[r²SCAN+rVV10] SrPbSe2 [R-3m]: volume = 30 Å³/atom
[r2SCAN] hexagonal niobium disilicide, native silicon interstitial (Si_i): binding energy of one added Si atom = -2.78 eV, volume that one added Si atom takes up = 23.2 Å³, change of the cell's net moment with one Si atom added = 0.00 μB
[VASP (PBEsol with hybrid band edges)] GaAs, doped with 10^17.3 cm⁻³ Mg, grown at 600 °C with anion share 0: log10 of the holes per cm³ = 17.27, acceptor level = 0.0203 eV, supersaturation = -0.104 eV
[r2SCAN] Li2ZnSiO4 [Pc], gap: G0W0, wavelength: 589, thickness: 500: calculated Kane energy of the transition across the least direct gap = 0.00 eV
[PBE] BaRh2Pb2 [#139]: calculated band gap = 0.0 eV
[r2SCAN] langbeinite sulfate of potash magnesia(110) surface: surface energy = 0.7 J/m2
[r2SCAN] HfPd2Zn [#139]: net magnetic moment = 0.0 μB/atom
[r²SCAN+rVV10] Hg3PCl3 [R-3m]: volume = 26 Å³/atom
[VASP (PBEsol with hybrid band edges)] Zn- and Te-doped GaSb (N_Zn = 10^20.4 cm⁻³, N_Te = 10^20.3 cm⁻³, T_growth = 700 °C, anion share = 0.9): log10 of the holes per cm³ = 19.71, log10 of the compensating charge per cm³ = 19.9, log10 of the solubility per cm³ = 20.69, supersaturation = -0.0843 eV
[r²SCAN+rVV10] LaGeBr [#166]: formation energy = -1.5 eV/atom
[r²SCAN+rVV10] Ga2I3 [#14]: formation energy = -0.4 eV/atom
[DD-r²SCANH] lithium titanium phosphate [#167]: excess of the least direct gap over the band gap by DD-r2SCANH = 0.00 eV
[r2SCAN] Sc2Pt [#62]: volume = 20 Å³/atom; vs experimental value: volume 20.24 Å³/atom (diffraction)
[rev-vdW-DF2] 1T-TiSe2 [P-3m1]: volume = 21 Å³/atom; vs experimental value: volume 21.80 Å³/atom (diffraction)
[r2SCAN] BaPd2Si [Pmmn], interstitial O: binding energy of one added O atom = 3.81 eV, volume that one added O atom takes up = 6.7 Å³, change of the cell's net moment with one O atom added = 0.00 μB
[VASP (PBE)] homoepitaxial growth of Pd on Pd(100) at 325 K with a flux of 0.01 ML s⁻¹: terrace barrier = 0.737 eV, descent barrier = 0.901 eV, log10 of the islands per cm² = 13.03, seed left bare at 1 ML = 29.6 %, atoms swapped into the seed = 0.0 %
[our DFT code (PBEsol)] ZrO2: monoclinic ZrO2 with 1 H added, in charge state +1, structure c6d3de: energy from the start = -0.69 eV
[r²SCAN+rVV10] Cs2PtH4 [#136]: volume = 23 Å³/atom
[r2SCAN] B2 FeRh [Pm-3m]: volume = 13 Å³/atom; vs experimental value: volume 13.41 Å³/atom (diffraction)
[r²SCAN+rVV10] ZnAlAsSe [R3m], (11-20) surface: ionization energy = 5.8 eV
[r2SCAN] Mg3Ti2O5 [#166]: Debye mean of the sound speeds = 6.68 km/s, highest sound speed in any direction = 9.89 km/s, lowest sound speed in any direction = 5.93 km/s, acoustic impedance of a polycrystal = 43.0 MRayl, least lattice thermal conductivity at 300 K by Cahill's model = 1.73 W/(m K)
[r²SCAN, against HSE06's band edges] AlSi38BC38N2 [#6], substitutional scandium on the silicon site (Sc_Si): defect's deepest level, from the nearer band edge = 0.62 eV, defect's acceptor level, above the valence-band top = 0.62 eV
[VASP (HSE06, coarse mesh)] −0.8%-strained GaIn3Sb4: log10 of the direct electron Auger coefficient Cn = -26.37 cm⁶/s, log10 of the direct hole Auger coefficient Cp = -26.33 cm⁶/s, height of the lowest X or L valley = 0.238 eV
[HSE06] HgBe12S13 [#146]: formation energy = -1.1 eV/atom
[rev-vdW-DF2] Ca2HgBr6 [#12]: volume = 31 Å³/atom
[r2SCAN] Na2ScO2F [#164]: formation energy = -3.1 eV/atom
[HSE06 with charged-cell correction] WSe2:Nb (N_Nb = 10^20.7 cm⁻³, T_growth = 1100 °C, anion share = 0.5): acceptor level = 0.139 eV
[r²SCAN+D4] TaON [R-3m], (01-12) surface: ionization energy = 6.5 eV
[r2SCAN] La2OsSiAs [#129]: formation energy = -1.1 eV/atom
[RPBE] ZrNbSnSb [P21], (100) surface: adsorption energy of H by RPBE = -0.32 eV
[HSE06 defect energies in mass-action equilibrium] Cu2O, doped with 10^18 cm⁻³ Na, grown at 1030 °C with anion share 0.8: log10 of the compensating charge per cm³ = 15.05
[r2SCAN] Ba2Cu2O3 [#12]: static dielectric constant = 10